PBE+SOC run on Ir2Pd in I4/mmm, +0.8% biaxial strain in the (001) plane finished: density of electronic states g(E) within roughly 0.2 eV on either side of the Fermi level = 1.220 states/eV per atom, mean magnitude of the group velocity on the Fermi surface = 3.855 10⁵ m/s
rev-vdW-DF2 run on FeSe in P6₃/mmc, No. 194 finished: density of electronic states g(E) within roughly 0.2 eV on either side of the Fermi level = 1.106 states/eV per atom, mean magnitude of the group velocity on the Fermi surface = 2.608 10⁵ m/s, near-E_F spin polarization = -38.79 %, largest atomic spin magnetic moment = 1.880 μ_B, free-carrier plasma energy averaged over all directions = 4.728 eV, basal-plane Drude plasma energy ħω_p = 4.256 eV [observed: FeSe (P4/nmm): plasma energy = 1.36 eV (roughly, in the basal plane, from two Drude terms together, at 8 and 300 K, by infrared and optical reflectance, on a film)]
WC run on Ni₉Fe₂Mn in P4/mmm, No. 123, (001) in-plane biaxial strain of -1% finished: density of electronic states g(E) within roughly 0.4 eV on either side of the Fermi level = 0.790 states/eV per atom, near-E_F spin polarization = -34.43 %, largest atomic spin magnetic moment = 3.257 μ_B
DFT-PBE run on VNb2TaO8 in P2/m, -1.5% biaxial strain in the (100) plane, other dimensions held (remark: doubtful) finished: d_min(Nb–first shell) = 1.899 Å, longest Nb–neighbour distance in the first coordination sphere = 2.160 Å
GFN1-xTB (tight binding) run on Ge11Si in Cm (remark: without LO-TO splitting) finished: top zone-centre optical mode = 307 cm⁻¹
DFT-PBE run on Mg2CdZnS4 in Pm finished: frequency of the lowest Γ-point optical mode (negative values denote imaginary frequencies) = 55.90 cm⁻¹, direction-averaged optical dielectric constant = 4.905
DFT-PBE run on TiCsBr₃ in P6₃/mmc, No. 194, uniaxially strained by +1% along [11̄00] finished: average Poisson strain = -0.232 %
DFT (LDA) run on WTiN in Cm, No. 8 finished: enthalpy of formation = -1.17 eV per atom
TPSS run on ordered CrHf₀.₅Ti₀.₅N₂ in P2/m, No. 10 (remark: doubtful) finished: net spin moment = 0.51 Bohr magnetons per atom
DFT (r2SCAN) run on Ni₇MnO₁₂ in Im3̄, No. 204 finished: largest atomic spin magnetic moment = 4.600 μ_B
DFT-PBEsol run on MoSiC₂ in P3m1, No. 156 finished: mean magnitude of the group velocity on the Fermi surface = 3.786 10⁵ m/s
DFT-PBEsol run on MgZr2O5 in Cmcm finished: theoretical density = 4.450 g cm⁻³, average distance from each atom to its closest neighbor = 2.024 Å, a = 3.965 Å, lattice constant b = 10.36 Å, c-axis lattice parameter = 10.43 Å, average nearest-neighbor distance at the 6-coordinate Zr site = 2.102 Å
PET-OMat-S (machine-learned potential) run on ZnNi₄Zr in F4̄3m, No. 216, (110) in-plane biaxial strain of -0.8% finished: average volume per atom = 12.8 Å3/atom
DFT-PBE run on W₄Nb in R3̄m, No. 166 finished: density of electronic states g(E) within roughly 0.2 eV on either side of the Fermi level = 0.406 states/eV per atom
DFT-PBEsol run on Hf₄CN₃ in Cmmm, No. 65, (100) in-plane biaxial strain of +3% finished: density of electronic states g(E) within roughly 0.2 eV on either side of the Fermi level = 0.267 states/eV per atom, strain-induced change in total energy = 34.74 meV atom⁻¹, mean in-plane normal stress in the tension-positive convention = 15.49 GPa
DFT-PBE run on ordered PbZr₀.₅Ti₀.₅O₃ in I4mm, No. 107, uniaxially strained by +0.5% along [001] finished: average Poisson strain = -0.113 %
DFT-PBE run on SnTiBa₂O₆ in Fm3̄m, No. 225 finished: a = 8.204 Å, theoretical density = 6.462 g cm⁻³, average distance from each atom to its closest neighbor = 2.187 Å
SevenNet-l3i5 (machine-learned potential) run on RuCo2PtSi8 in P4/mmm (remark: doubtful: it relaxed to a cell whose proportions differ from the given one's by over 8%) finished: enthalpy of formation = -0.48 eV per atom
PBE+U run on ordered MgZr₀.₅Ti₀.₅O₃ in I4/m, No. 87 (remark: doubtful) finished: hole effective mass m_h* harmonically averaged over directions = 0.915 mₑ
DFT (r2SCAN) run on CoB in Pnma, No. 62, external pressure of 5 GPa (remark: doubtful) finished: density of electronic states g(E) within roughly 0.2 eV on either side of the Fermi level = 0.168 states/eV per atom
hybrid DFT (HSE06) run on Cd3Hg2S2Te3 in Cm, -1.5% biaxial strain in the (001) plane (remark: doubtful: it includes the strain energy of another functional's geometry) finished: strain-induced change in total energy = 10.47 meV atom⁻¹
MACE-MPA-0 (machine-learned potential) run on NiPtCo₂Fe₄ in C2/m, No. 12 finished: enthalpy of formation = -0.04 eV per atom
DFT (LDA) run on spinel Cr₂LiO₄, cell parameters taken from LiMo₂O₄ finished: largest atomic spin magnetic moment = 2.373 μ_B
MACE-MPA-0 (machine-learned potential) run on Sn₂In₂Au in Aea2, No. 41, (001) in-plane biaxial strain of +4.5% finished: average volume per atom = 26.5 Å3/atom